Calculated properties

At the DFT (r2SCAN) level, ReRb2CsO4 (I-4, tetragonal) shows a calculated smallest valence-to-conduction band gap at the same k-point of 2.465 eV. According to hybrid DFT (HSE06), SnCsSb (P6_3mc, hexagonal) has a calculated smallest valence-to-conduction band gap at the same k-point of 0.576 eV. According to HSE06+D3(BJ), Bi3Se3O2 (I4/mmm, tetragonal) has a calculated smallest valence-to-conduction band gap at the same k-point of 0.907 eV. According to r2SCAN+D3(BJ), C12Cl8N4Se2 (C2/m, monoclinic) has a calculated smallest valence-to-conduction band gap at the same k-point of 0.295 eV. According to DFT (LDA), Sn4HfS8Se2 (C2/m, monoclinic) (+3% biaxial strain parallel to (001)) has a calculated smallest valence-to-conduction band gap at the same k-point of 0.729 eV. According to hybrid DFT (HSE06), Ga6InAs6Sb (R3m, rhombohedral) (pressure: 4 GPa) has a calculated smallest valence-to-conduction band gap at the same k-point of 0.664 eV. According to r2SCAN+D3(BJ), C6Cl4S4 (P2_1/c, monoclinic) (+2.4% [001] uniaxial strain, lateral dimensions fixed) has a calculated smallest valence-to-conduction band gap at the same k-point of 1.234 eV. According to PBEsol+D3, KSbCl4 (C2/m) (remark: doubtful: it relaxed to a cell whose proportions differ from the given one's by over 8%) has a calculated smallest valence-to-conduction band gap at the same k-point of 1.834 eV. At the hybrid DFT (HSE06) level, SnSi7C2 (Cm, monoclinic) (+1.6% biaxial strain parallel to (001)) (remark: doubtful) shows a calculated smallest valence-to-conduction band gap at the same k-point of 0.820 eV. At the HSEsol level, Cd6S2SeTe3 (Cm, monoclinic) shows a calculated smallest valence-to-conduction band gap at the same k-point of 1.117 eV. According to TASK, layered hexagonal MoMgN2 (+1% [11-20] uniaxial strain) has a calculated smallest valence-to-conduction band gap at the same k-point of 1.835 eV. At the PBEsol+D3(BJ) level, C14H12N2O4 (P-1, triclinic) (pressure: 1.5 GPa) (remark: doubtful: the cell's symmetry or starting geometry may have kept it from a lower structure) shows a calculated smallest valence-to-conduction band gap at the same k-point of 2.675 eV. At the HSE06+D3 level, C18H12F4 (P-1, triclinic) (+1% [010] uniaxial strain) shows a calculated smallest valence-to-conduction band gap at the same k-point of 2.345 eV, a strain-induced change in total energy of -0.144 meV/atom and a uniaxial stress (tension positive) of 0.108 GPa. According to CAM-B3LYP, Hg3SSe2 (P3m1) (+1% uniaxial strain along [0001]) has a calculated smallest valence-to-conduction band gap at the same k-point of 2.206 eV. According to hybrid DFT (HSE06), In2Ca3O5Se (P4/mmm, tetragonal) has a calculated smallest valence-to-conduction band gap at the same k-point of 2.216 eV. According to hybrid DFT (HSE06), WYN3 (C2/c, monoclinic) (pressure: 5 GPa) has a calculated smallest valence-to-conduction band gap at the same k-point of 3.689 eV. At the GLLB-SC level, Ba2GeSe4 (P21/m) shows a calculated smallest valence-to-conduction band gap at the same k-point of 2.746 eV. At the r2SCANh level, β-magnesium molybdate (+4.5% [100] uniaxial strain, lateral dimensions fixed) shows a calculated smallest valence-to-conduction band gap at the same k-point of 5.066 eV. In experiments on unstrained MgMoO4 (C2/m), the band gap is 4.97 eV (single crystal, optical absorption edge). According to r2SCAN0, α-PbO2 (Pbcn) (at 8 GPa) has a calculated smallest valence-to-conduction band gap at the same k-point of 1.421 eV. According to B3LYP, wurtzite cadmium telluride (+1.6% biaxial strain parallel to (10-10)) has a calculated smallest valence-to-conduction band gap at the same k-point of 1.510 eV. Measurements on CdTe (P63mc) find a band gap of 1.47 eV (film, UV-Vis absorption). At the GW (G0W0 from r2SCAN) level, HgBa2As2 (Cmc2_1, orthorhombic) shows a calculated smallest valence-to-conduction band gap at the same k-point of 0.562 eV. According to DD-r2SCANH+SOC, Pt2K2RbCsTe4 (C2, monoclinic) (-0.5% biaxial strain parallel to (010)) has a calculated smallest valence-to-conduction band gap at the same k-point of 2.386 eV. At the HSE06@PBE level, Cd2As3I (C2/c) shows a calculated smallest valence-to-conduction band gap at the same k-point of 1.728 eV. According to DD-r2SCANH, CsHTe (P2_1/m, monoclinic) (pressure: 0.5 GPa) has a calculated smallest valence-to-conduction band gap at the same k-point of 3.789 eV.